DFT results

We ran RPBE on spinel CdCr2S4 [Fd-3m] and found that its a is 10.430 Å. As measured, it has a = 10.243 Å (spinel).
We ran HSE06+D3 on lithiophilite (MnLiPO4) (remark: D3 may have made this false) and found that its a is 10.388 Å, its b is 6.051 Å and its c-axis lattice parameter is 4.684 Å. When it is measured, a = 10.456 Å (olivine, powder XRD, on the paper's own axes).
When zincblende CdS is calculated with optB88-vdW, the a is 5.904 Å. As measured, it has a = 5.82 Å (cubic, X-ray diffraction).
When Ga3Pr3Ge2O10S3 [P-62c] is calculated with r2SCANh, the a is 10.081 Å and the c-axis lattice parameter is 7.406 Å.
We ran DFT (r2SCAN) on chalcopyrite CdGeAs2 [I-42d] and found that its a is 5.984 Å and its c-axis lattice parameter is 11.313 Å. Experiment gives it a = 5.943, c = 11.217 Å (chalcopyrite, 298 K).
When L21 GaVCo2 is calculated with BEEF-vdW, the a is 5.785 Å. When it is measured, a = 5.786 Å (298 K).
When KSb [P21/c] is calculated with SCAN, the a is 7.190 Å, the b is 6.971 Å, the c-axis lattice parameter is 13.413 Å and the beta is 114.93 °. Experiment gives it a = 7.156, b = 6.917, c = 13.355 Å (diffraction, on the paper's own axes).
When Cu3N [Pm-3m] is calculated with DFT (LDA), the a is 3.721 Å. Experimentally, it has a = 3.807 Å (ReO3 type).